Computed values

La4Cu3MoO12 in P2_1/m was studied in r2SCAN+U, where its volume equals 15 Å³ per atom. When La4Cu3MoO12 (Pm) is measured, the volume is 14.90 Å³/atom (153 K, diffraction).
KAgPd2F8 in P2/m was studied in r²SCAN, where its volume equals 16 Å³ per atom.
Y6CP2 in P2_1/c was studied in r²SCAN, where its volume equals 24 Å³ per atom.
CaZrAl4 in F-43m was studied in r²SCAN, where its volume equals 19 Å³ per atom.
K2CuMnSe4 in Fddd was studied in r2SCAN+rVV10, where its volume equals 26 Å³ per atom.
Ti2Cr3Co in R-3m was studied in r²SCAN, where its volume equals 13 Å³ per atom.
MnGa2I4Br4 in C2/m was studied in r2SCAN+U+rVV10, where its volume equals 36 Å³ per atom.
AgAu4Zn2 in I4/mmm was studied in r²SCAN, where its volume equals 18 Å³ per atom.
Within r2SCAN+rVV10, C9H11ClN2O in P-1 is found to have a volume of 10 Å³ per atom. As measured, it has a volume of 10.41 Å³/atom (293 K, diffraction).
Within r²SCAN, Nb3MnRu4 in Pmmm is found to have a volume of 15 Å³ per atom.
CsCl-type table salt was studied in r²SCAN, where its volume equals 21 Å³ per atom. As measured, NaCl (Fm-3m) has a volume of 22.43 Å³/atom (298 K, diffraction).
Zr2Co3Si in P6_3/mmc was studied in r²SCAN, where its volume equals 14 Å³ per atom.